Computed values

TaSn₂ in #140, neutral Sn-on-Ta antisite, tin-rich, 24 atoms/cell | PET-MAD-S 1.6 (machine-learned potential) | formation energy: 0.7 eV
MnCo3B2 in Fmm2 | mBEEF | mean density of states in a window of roughly ±0.4 eV centred on EF: 0.531 states/eV per atom | degree of spin polarisation around EF: -7.24 % | maximum local spin moment: 3.068 μB
Ga₅NP₃As in #160 | PBEsol | second-order elastic constant C44: 44.36 GPa | Poisson's ratio (Voigt–Reuss–Hill average): 0.276 | calculated Vickers hardness (empirical relation): 6.992 GPa | longitudinal sound velocity vl (polycrystalline): 5.653 km/s | S-wave velocity of the polycrystalline material: 3.144 km/s | elastic Debye temperature θD: 392.0 K
Sr2NiGe2 in C2/m | r2SCAN+rVV10 | mean density of states in a window of roughly ±0.4 eV centred on EF: 0.576 states/eV per atom
AgBiTe₂ in #166, neutral vacant Ag site, 28-atom host supercell, chemical potentials taken from the elemental phases | HSE06 (remark: doubtful: it includes the strain energy of another functional's geometry) | formation energy: 0.4 eV
Hf₂CoNiSi₂ in #160, Sb incorporated on the Si sublattice (next to 3 Co and 1 Ni), 1 of 8 replaced | HSE06 (remark: doubtful: it includes the strain energy of another functional's geometry) | energy of substitution: -0.6 eV
Sr₂CuInO₃S in #129, Ba incorporated on the Sr sublattice (4-fold site), 1 of 8 replaced | vdW-DF2 | theoretical width of the largest electronic gap close to EF: 0.692 eV | theoretical energy of the lowest unoccupied state relative to the highest occupied state: 0.692 eV; vs experiment: undoped Sr2CuInO3S (P4/nmm): band gap 2.29 eV (powder, diffuse reflectance)
NbNi₂Al in #123 | optB88-vdW | mean density of states in a window of roughly ±0.4 eV centred on EF: 0.693 states/eV per atom
BaMgBiF in #129 | LDA | electron effective mass m*: 0.35 m₀
IrPTe in Pbca, (001) surface, 12.2 Å film | PBEsol | electron affinity: 4.4 eV
Sr₅CaO₆ in #12, P incorporated on the O sublattice (site 2 of 2), 1 of 24 replaced | PBEsol | energy of substitution: 6.5 eV
Pt₇Cu in #225, Pb incorporated on the Pt sublattice (next to 2 Cu and 10 Pt), 14.3% Pb doping | LDA | mean density of states in a window of roughly ±0.4 eV centred on EF: 0.688 states/eV per atom